Task: estimate the PBE+D3 result for AuSbSSe (R3m).
Answer: hole mass (harmonic mean over directions) 0.527 m_e, shear modulus (Hill average) 5.68 GPa, Young's modulus (Hill average) 16.37 GPa, elastic constant C11 46.73 GPa and elastic constant C12 26.41 GPa

Task: estimate the PET-OMat-S (machine-learned potential) result for PtAsCu6 (Fm-3m) (remark: without LO-TO splitting).
Answer: highest zone-center phonon 228 cm⁻¹

Task: estimate the DFT (PBE) result for α-Si3N4 (P31c) (at 1.5 GPa).
Answer: volume 11 Å³ per atom
Experimentally, Si3N4 (P31c) at ambient pressure has a volume of 10.49 Å³/atom (diffraction).

Task: estimate the DFT (PBE) result for GeCO4 (Cc).
Answer: electron effective mass 0.84 electron masses

Task: estimate the DFT (PBEsol) result for Cs2ScAgCl6 (No. 123).
Answer: formation energy -1.8 eV per atom

Task: estimate the DFT (PBEsol) result for CdSn3O4 (No. 156).
Answer: density 6.086 g/cm³, mean distance to the nearest neighbour 2.205 Å, lattice constant a 3.769 Å, lattice constant c 11.81 Å and mean distance from the Sn site to its 4 nearest neighbours 2.252 Å

Task: estimate the LDA (VWN) result for C15 NaAu2.
Answer: density of states within about 0.2 eV of the Fermi level 0.233 states/eV per atom

Task: estimate the PBE+D3 result for Cd7HgSe6Te2 (No. 38) (remark: doubtful: the gap is so narrow that the bands may be inverted).
Answer: hole mass (harmonic mean over directions) 0.077 m_e